- VPd₃ in Pm3̄m: PBEsol K_0 212 GPa; vs experiment: VPd3 (I4/mmm): bulk modulus = 180.3 GPa (ultrasonic sound velocities at 10 MHz)